DFT results

At the hybrid DFT (HSE06) level, CuAuSn6 (space group R-3) shows an atomic volume of 24.4 Å³ per atom. According to DFT (PBEsol), ZnCdTe2 (space group P-4m2) (+1.5% uniaxial strain along [110]) has an atomic volume of 31.1 Å³ per atom. According to BEEF-vdW, La2Ir3CdSi4 (space group P-4m2) (external pressure of 1.5 GPa) has an atomic volume of 18.7 Å³ per atom. According to DFT (PBEsol), MnFeCo3Ni3 (space group P4mm) (under biaxial strain of +2.4% in the (001) plane) has an atomic volume of 10.8 Å³ per atom. At the hybrid DFT (HSE06) level, Cs2TeO2F4 (space group I4/mmm) (at 1 GPa) (remark: doubtful: two programs disagree under PBEsol) shows an atomic volume of 21.2 Å³ per atom. At the DFT-LDA level, CsCl-type ruthenium aluminide shows an atomic volume of 13.0 Å³ per atom. Experimentally, it has a volume of 13.39 Å³/atom (diffraction). According to optPBE-vdW, Ni3Pt5Si4 (space group I-42m) (I-42m order with 42% unlike pairs) has an atomic volume of 14.8 Å³ per atom. At the r2SCAN+D3(BJ) level, NbTiMoS6 (space group P3m1) (-1% biaxial strain in the (0001) plane) shows an atomic volume of 18.4 Å³ per atom.